crystal & space group & system & method & calculated smallest valence-to-conduction band gap at the same k-point [eV] & measured \\
\hline
Cd$_{4}$SSe$_{3}$ & Cm & - & PBEsol & 0.615 & - \\
GeSb$_{2}$Te$_{4}$ & - & sheet & LAK & 0.917 & - \\
MgZn$_{3}$S$_{4}$ & Pm & +2.4% uniaxial strain along [010], other dimensions held & GLLB-SC & 3.923 & Zn0.75Mg0.25S (alloy, P63mc): band gap = 3.95 eV (film, 300 K, optical transmission) \\
InGaO$_{3}$ & Cm & -2% uniaxial strain along [010] & HSEsol & 2.859 & unstrained InGaO3 (β-Ga2O3 type, C2/m): band gap = 3.3 eV (approximate) \\
RbScO2 & P63/mmc & -3% biaxial strain in the (0001) plane & HSEsol & 5.562 & - \\
K$_{3}$TeF & Pm-3m & +2.4% biaxial strain in the (001) plane, other dimensions held & HSE06@PBE & 3.111 & - \\
Sr$_{3}$Mg$_{3}$N$_{4}$ & P2/m & on the lattice of Ca3Mg3N4 & r2SCAN & 0.807 & - \\
Cs$_{2}$SnPbBr$_{3}$Cl$_{3}$ & Pmmm & - & HSE06@PBE & 1.347 & - \\
NaBiO$_{2}$ & P6$_{3}$/mmc & - & GLLB-SC & 3.346 & - \\
B3 MgTe & - & - & GW (G0W0 from PBEsol) & 3.505 & band gap = 3.5 eV (quoted in the Experimental column of Table 1) \\
Cd$_{2}$SSe & Pmn2$_{1}$ & +1.2% shear strain between [100] and [010] & PBE0 & 2.418 & - \\
Mg$_{5}$Zn$_{2}$O$_{7}$ & Immm & - & HSE06 & 4.654 & - \\
Be2InN2Cl & P-6m2 & on the lattice of Be2YN2Cl & mBJ & 1.670 & - \\
In4SbP3 & P-43m & - & HSE06 & 0.778 & - \\
pyrite-type SnO2 & Pa-3 & -1% biaxial strain in the (111) plane & GLLB-SC & 2.487 & SnO2 (P42/mnm): band gap = 3.7 eV (n-type) \\
alpha-SnCN$_{2}$H$_{5}$I$_{3}$ & Amm2 & - & PBE+D3 & 0.560 & - \\
In$_{2}$AlGaO$_{6}$ & R3 & - & PW91 & 1.986 & - \\
cinnabar-type HgO & - & - & HSE06@PBE & 2.362 & - \\
SnGeTi2O8 & Pmmm & +1.6% uniaxial strain along [001], other dimensions held & HSE06 & 3.011 & - \\
In5Cl9 & R-3c & +1.2% biaxial strain in the (0001) plane & LAK & 3.295 & - \\
HgPNI2 & Amm2 & - & LAK & 1.553 & - \\
Ga6P4SbAs & Pm & -1.2% biaxial strain in the (001) plane & PBEsol & 0.447 & - \\
BaZnOS & Cmcm & +3.6% biaxial strain in the (100) plane, other dimensions held & PBE0@PBE & 4.295 & - \\
half-Heusler LiMgP & F-43m & - & PBE & 2.530 & - \\